First-principles data

Mn3Fe (Pm-3m) by MEAM (force field) -> VRH shear modulus G 43.81 GPa, modulus of elasticity (Hill average) 119.4 GPa, alloy formation energy referenced to the Fm-3m phases of iron and manganese -15.19 meV atom⁻¹, Poisson's ratio (Voigt–Reuss–Hill average) 0.363, longitudinal wave speed cL in a polycrystal 5.225 km s⁻¹, vt (polycrystal) 2.424 km s⁻¹
(11-20) PbCdTe2 surface (R-3m), d_slab = 8.8 Å by PET-OMAD-S (machine-learned potential) -> surface energy 0.27 J/m^2
(100) YNi2Ge2 surface (I4/mmm), d_slab = 8.1 Å by DFT (r2SCAN) -> electron work function 4.27 eV
alpha-quartz SiO2 (P3221), (0001) surface, 5.5 Å film by DFT (LDA) -> surface energy 2.85 J/m^2 [observed: SiO2 (quartz, P3121): mean surface energy = 0.78 J/m² (powder)]
(100) rutile IrO2 surface, d_slab = 6.8 Å by BLYP -> electron work function 5.96 eV
Ta3Te2S4, 2D sheet by DFT (PBE) -> electron work function 4.59 eV
MoAlB MAB phase, C_B, 1-in-10 replacement by DFT (r2SCAN) -> lattice parameter a 3.208 Å, lattice constant b 13.98 Å, cell parameter along the c axis 3.079 Å, mean distance between the dopant and its 2 nearest neighbours 1.751 Å, relative change in volume per atom -0.404 %
(100) BaCuTeF surface (P4/nmm), d_slab = 8.6 Å by DFT (PBEsol) (remark: doubtful: it includes the strain energy of another functional's geometry) -> surface energy 0.37 J/m^2
HfZrCo2Ni2Si4 (C2/m) by SevenNet-l3i5 (machine-learned potential) -> ΘD (elastic) 390.9 K
ordered Si0.5Ge0.5 (Cm) by DFT (PBE) -> ΔHf 0.02 eV/atom
CsCl-type CsI (Pm-3m) by r2SCANh -> computed widest DOS gap near the Fermi level EF 4.918 eV, computed energy gap between occupied and unoccupied states 4.918 eV [observed: band gap = 6.4 eV]
Ge2BiSb3Te8 (Pm) by DFT (r2SCAN) -> ΔHf 0.03 eV/atom
Be3LaYAs4 (P-6m2) by DFT (PBE) -> density of states within about 0.4 eV of the Fermi energy 0.212 states/eV per atom
ordered Mg0.25Zn0.75O (P-4m2), Ni_Zn (site 2 of 2), 1-in-12 replacement by DFT (PBE) -> computed widest DOS gap near the Fermi level EF 0.403 eV, computed energy gap between occupied and unoccupied states 0.000 eV [observed: Mg0.25Zn0.75O (alloy, wurtzite, P63mc): band gap = 3.8 eV (film, 300 K, optical absorption)]
(110) ordered GaP0.5As0.5 surface (Pmc21), d_slab = 6.9 Å by HSE06@PBE -> EA 3.54 eV
SrRu2As2 (I4/mmm), (100) surface, 8.3 Å film by r2SCAN+SOC -> density of states within about 0.2 eV of the Fermi energy 0.756 states/eV per atom
(11-20) PbSnSSe surface (R3m), d_slab = 8.5 Å by PET-OMat-S (machine-learned potential) -> surface energy 0.17 J/m^2
Ti2As2O (Cmcm) by DFT (PBE) -> V/N 23.4 A^3/atom
CaIrSi3 (I4mm) by DFT (PBE) -> density of states within about 0.4 eV of the Fermi energy 0.367 states/eV per atom
Hf2W2C3 (R-3m), Cl_C (next to 3 Hf and 3 W), 1-in-12 replacement by DFT (PBE) -> lattice parameter a 3.177 Å, cell parameter along the c axis 31.74 Å, mean distance between the dopant and its 6 nearest neighbours 2.541 Å, relative change in volume per atom 3.295 %
Mn3Ir (P63/mmc) by DFT (PBE) -> lattice parameter a 5.167 Å, cell parameter along the c axis 4.041 Å, calculated density 12.69 g/cm^3, mean NN distance 2.460 Å, shortest nearest-neighbor distance 2.425 Å [observed: Mn3Ir (L12 (AuCu3 type), Pm-3m): density = 11070 kg/m³]
cubic SrTiO3 (Pm-3m), V substituting for Ti, 1 in 8 by DFT (PBEsol) (remark: doubtful) -> total magnetic moment per cell 0.333 μ_B, highest spin moment of any atom 0.266 μ_B
NbMoSe4 (P-6m2) by DFT (LDA) -> density of states within about 0.4 eV of the Fermi energy 0.417 states/eV per atom
(001) ZrPtSi surface (Pnma), d_slab = 11.3 Å by DFT (LDA) -> electron work function 3.77 eV